## zircon-type VGdO4
hybrid DFT (HSE06) results
remark: in its own antiferromagnetic order
magnetic moment per atom: 0.00 μB per atom

## δ′-Al3Li (Pm-3m)
DFT (PBE) results
polycrystalline shear modulus G: 43.1 GPa
tensile modulus (isotropic): 106 GPa
Poisson's ratio (polycrystalline average): 0.226
C11: 131 GPa
C12: 30.9 GPa
C13: 30.9 GPa

## bunsenite (NiO)
PBE+D3 results
remark: D3 may have made this false
transverse optical phonon frequency at the Γ point: 345 cm⁻¹
lab value: zone-centre TO phonon 401 cm⁻¹ (NaCl type)

## MoCeO4Cl (Pc)
revPBE+D3 results
heat of formation: -2.39 eV/atom

## Th3P4-type La3Te4
DFT (LDA) results
longitudinal wave velocity vl: 3.80 km s⁻¹
transverse sound velocity vt: 2.08 km s⁻¹
θ_Debye: 221 K
lab value: Debye temperature 205 K (calorimetric, low-temperature heat capacity)

## zinc-blende SiC
r²SCAN0 results
remark: without LO-TO splitting
highest Γ-point phonon frequency: 822 cm⁻¹
lab value: highest zone-centre phonon 797.5 cm⁻¹ (3C (zinc blende), 292 K, FTIR reflectance)

## zinc-blende ZnSe (F-43m)
revPBE+D3 results
average volume per atom: 22.3 Å³/atom
lab value: volume 22.76 Å³/atom (diffraction)

## Ta2NiBa3O9 (P-3m1), on the r2SCAN structure
hybrid DFT (HSE06) results
remark: on the structure from r²SCAN, of the electrons alone, at long wavelengths
refractive index n: 2.08
birefringence Δn: 0.0144